Simulation summary

* CrAl [Fd-3m], +3% biaxial strain in the (110) plane: GW (G0W0@HSE06) theoretical energy gap 0.69 eV
* metallic lithium (Li) [Im-3m, #229]: r²SCAN mean atomic volume 21.0 Å³ per atom [experiment: volume 21.05 Å³/atom (20 K, diffraction)]
* rubidium germanium trichloride (RbGeCl3) [Pmn21, #31]: r²SCAN effective mass of electrons 0.90 m0
* TiPdGe [P-6m2]: DFT-LDA mean density of states in a window of roughly ±0.2 eV centred on EF 0.573 states/eV per atom, average Fermi velocity 3.421 10⁵ m/s
* Co6FeHf2 [C2/m, #12]: PBEsol+DMFT max. long-lived d moment (PM state) 1.120 μ_B, largest equal-time local magnetic moment of any d shell 2.016 μ_B, effective mass enhancement 1.903
* C2GePb5 [Pm, #6]: HSE (remark: doubtful: it includes the strain energy of another functional's geometry) formation enthalpy 0.63 eV atom⁻¹
* caesium hexafluorohafnate (Cs2HfF6) [Fm-3m, #225]: r²SCAN mean atomic volume 21.5 Å³ per atom [experiment: Cs2HfF6 (P-3m1): volume 19.65 Å³/atom (diffraction)]
* CuFe4Hf [F-43m, #216]: HSE frequency of the lowest Γ-point optical mode (negative values denote imaginary frequencies) 122.9 cm-1